Calculated properties

formula & space group & case & method & remark & result & measured \\
\hline
ferroelectric LN & #161 & - & PBEsol & - & total (electronic + ionic) dielectric constant 39 & static permittivity = 28 (single crystal, along polar axis) \\
Mg2SnSiN4 & I-4 & neutral Sn vacancy, 32-atom cell & PBE & - & total spin moment m_s of the cell 4 μ_B; maximum local spin moment 0.707 μ_B & - \\
rock-salt yttrium arsenide & - & phosphorus substituting for arsenic, 1 in 16 & MACE-MPA-0 (machine-learned potential) & - & substitution energy -0.1 eV & - \\
α-titanium monoxide (100) & #12 & 16.7 Å film & WC & - & vacuum work function 2.6 eV & TiO (phase not stated): work function = 4.7 eV (photoemission spectroscopy) \\
rhombohedral InGaS3 (10-10) & #155 & 5.5 Å film & SevenNet-l3i5+D3(BJ) (machine-learned potential) & - & E_surf 0.3 J/m² & - \\
Pb & Im-3m & - & PBE & - & atomic volume 32 Å^3/atom & Pb (Fm-3m): volume = 30.33 Å³/atom (diffraction) \\
NaCl-type zirconium monophosphide & - & neutral zirconium vacancy, 32-atom cell, P-rich & LDA & doubtful: it includes the strain energy of another functional's geometry & E_form 0.7 eV & - \\
Ti2VPt & Fm-3m & Ag substituting for Pt, 1 in 8 & PBEsol & - & DOS near E_F (about ±0.4 eV) 1.022 states/eV per atom; spin polarisation in the vicinity of the Fermi level -29.03 %; total spin moment m_s of the cell 5.922 μ_B; maximum local spin moment 0.794 μ_B & - \\
monoclinic magnesium metagermanate (100) & #12 & 16.0 Å film & PBEsol & - & E_surf 0.9 J/m² & - \\
CsCl-type ScRh (110) & - & 6.8 Å film & SCAN & doubtful & vacuum work function 4.1 eV & - \\
monoclinic Be3ZnO3Se & #6 & - & PBEsol & doubtful & calculated widest DOS gap near the Fermi level E_F 0.323 eV & - \\
Ba3Al2Si2 & Immm & (100) surface, 4.3 Å film & PBEsol & - & DOS near E_F (about ±0.2 eV) 1.064 states/eV per atom & - \\
orthorhombic Sn2SiGeO8 & #71 & - & rVV10 & - & hole conductivity effective mass (directional harmonic mean) 1.462 m₀; Hill shear modulus 102.9 GPa; Hill Young's modulus E_H 264.0 GPa; max. Γ phonon freq. (computed cell) 770.4 cm-1; mixing enthalpy with respect to Cmmm SnSiO4 and Cmmm SnGeO4 3.413 meV per atom & - \\
zinc blende ZnS & #216 & neutral interstitial hydrogen atom, 32-atom cell & LDA & - & total spin moment m_s of the cell 0.926 μ_B; maximum local spin moment 0.194 μ_B & - \\
trigonal Hf2S3Te & #156 & neutral interstitial oxygen atom, 24-atom cell, from the pure elements & PBE+D3(BJ) & - & E_form -1.4 eV & - \\
tetragonal MnAuZn2 (110) & #123 & 5.9 Å film & PBEsol & - & vacuum work function 4.6 eV & - \\